DFT results

Calculations on NaBiTe2 in P4/mmm with GGA-PBEsol yield a cell volume per atom of 30.9 Å³/atom. With PBE+D4, we obtain for parascandolaite (potassium trifluoromagnesate) (ε_[110] = +3%, uniaxial) a cell volume per atom of 13.6 Å³/atom. In the lab, unstrained KMgF3 (Pm-3m) shows a volume of 12.70 Å³/atom (diffraction). With PBE+D3(BJ), we obtain for bismuth selenide bromide (BiSeBr) in Pnma a cell volume per atom of 29.2 Å³/atom. Calculations on Ga2InP2As in Imm2 (ε_[100] = -1.6%, uniaxial) with GFN1-xTB (tight binding) yield a cell volume per atom of 23.5 Å³/atom. Calculations on Mg2ZnO3 in I4/mmm with GGA-PBEsol yield a cell volume per atom of 9.5 Å³/atom. With GGA-PBE, we obtain for copper monoxide (CuO) in Cmcm (pressure: 1 GPa) a cell volume per atom of 11.2 Å³/atom. Experimentally, CuO (C2/c) at ambient pressure has a volume of 10.13 Å³/atom (diffraction). With GGA-PBEsol, we obtain for ordered Ga0.5Al0.5 in R-3m (under biaxial strain of -2% in the (0001) plane) (remark: doubtful: the k-mesh, or the interpolation on it, may be too coarse) a cell volume per atom of 17.1 Å³/atom. With MACE-MPA-0+D3(BJ) (machine-learned potential), we obtain for Ba3ZrTi2O9 in P4mm (+1% uniaxial strain along [001]) a cell volume per atom of 13.8 Å³/atom. Calculations on CoMnFeS4 in Imma with GGA-PBE (remark: not the ground state) yield a cell volume per atom of 15.3 Å³/atom. With GGA-PBEsol, we obtain for W3Mo5N8 in P3m1 (at 2 GPa) a cell volume per atom of 9.8 Å³/atom. Calculations on SnZr2CGe2 in P3m1 with vdW-DF-C09 yield a cell volume per atom of 21.5 Å³/atom. With MACE-MPA-0 (machine-learned potential), we obtain for ordered Sr0.25Ca0.75F2 in Pm-3m (ε_[111] = +2%, uniaxial) a cell volume per atom of 14.9 Å³/atom.